First-principles data

compound	symmetry	system	functional	calculated bandgap [eV]	measured
tetragonal Ni3Ag3Sn2	P4mm	strained +3% in shear between [110] and [001]	PBEsol	0.00	-
KNbO3	Pm-3m	-	SCAN	2.05	-
tetragonal InGa3P4	P-4m2	-	GW (G₀W₀@PBEsol)	1.96	-
trigonal In3GaN3As	P3m1	strained +1.5% in shear between [0001] and [11-20]	PBE	0.00	-
rhombohedral AgBiO2	R-3m	+1.5% (0001) biaxial strain	r2SCAN	1.12	-
orthorhombic WMo3Te8	Imm2	+2% (010) biaxial strain	r2SCAN+rVV10	0.71	-
PbO	-	two-dimensional crystal	LDA	2.59	-
beta-Cu2HgI4	I-42m	+2.4% [110] uniaxial strain, lateral dimensions fixed	PBEsol	0.55	Cu2HgI4 (I-42m): band gap 1.96 eV (film, optical measurement)
Ag2ZnSnS4	Pmn21	-	PBE0@PBE	2.20	-
macedonite (PbTiO3)	-	(100) in-plane biaxial strain of +3.6%, no out-of-plane cell relaxation	MS2	2.02	-
InGaSSe	-	two-dimensional crystal	LDA	1.94	-
tetragonal HgGaSe2	I-42m	-	PBE	0.21	-